Sc2Mn2Ga2C (space group C2/m), 20 GPa by vdW-DF3-opt2 -> calculated band gap 0.00 eV
Hf5Fe (space group C2/m), uniaxial strain ε = +1% along [001] by OFR2 -> calculated band gap 0.00 eV
C6H8I4Hg2N2 (space group P-1), at 4 GPa by HSE12 -> calculated band gap 2.85 eV
Pd2Au3In3 (space group P-62m) by DFT (PBEsol) -> calculated band gap 0.00 eV
Bi4In4Se8TeS3 (space group Pm) by r²SCAN+D3(BJ) -> calculated band gap 0.69 eV
V2GaSi (space group P63/mmc) by hybrid DFT (HSE06) -> calculated band gap 0.00 eV
ilmenite-type ZnSnO3 (space group R-3), under +2.25% shear between [11-20] and [0001] by B3LYP -> calculated band gap 3.58 eV; vs measured: unstrained ZnSnO3 (R-3): band gap 3.7 eV (powder, optical absorption)
COS (space group R3m), 1 GPa by r²SCAN+D3(BJ) -> calculated band gap 4.89 eV
InAu2Sb (space group P21/m) by r²SCAN+rVV10 -> calculated band gap 0.00 eV
SnSe (space group P21/m), uniaxial strain ε = -3% along [100] by r²SCAN+rVV10 -> calculated band gap 0.46 eV; vs measured: unstrained SnSe (orthorhombic GeS type, Pnma): band gap 0.9 eV
L10 AuCu, (100) in-plane biaxial strain of -1.5% by HLE17 -> calculated band gap 0.00 eV
Cu4As6N12O (space group I-43m), 9 GPa by hybrid DFT (HSE06) -> calculated band gap 0.00 eV
cubic KMnCl3, 4 GPa by hybrid DFT (HSE06) -> calculated band gap 5.55 eV
W2Ir4CuNi (space group P4/nmm), (001) in-plane biaxial strain of +1.5% by DFT (r2SCAN) -> calculated band gap 0.00 eV
ordered Sn0.45Ge0.15Si0.4 (space group C2) by hybrid DFT (HSE06) -> calculated band gap 0.44 eV
LaSc3O6 (space group Imm2), (010) in-plane biaxial strain of +0.5% by AM05 -> calculated band gap 3.50 eV
ordered Mg0.4Hg0.4Zn0.2Se (space group Imm2), at the lattice parameters of Mg2Cd2ZnSe5 by DFT (r2SCAN) -> calculated band gap 1.08 eV
CaBaP2Te3Se3 (space group P1) by HSE06+D3 -> calculated band gap 2.04 eV
BaFe4InO7 (space group F-43m) by DFT (r2SCAN) (remark: not the ground state) -> calculated band gap 0.00 eV
BaB2GeO6 (space group R-3) by SCAN+rVV10 -> calculated band gap 4.84 eV
BiSbO2Se (space group Cmmm), -2.25% biaxial strain in the (001) plane by hybrid DFT (HSE06) -> calculated band gap 0.29 eV
AsOF (space group Cc), +3% biaxial strain in the (100) plane, other dimensions held by PBEsol+D3(BJ) -> calculated band gap 4.17 eV
SrCu2S2 (space group P-3m1) by r²SCAN50 -> calculated band gap 4.99 eV
LiNaPb2Cl6 (space group R3), R3 order with 100% unlike pairs by EV93 -> calculated band gap 4.41 eV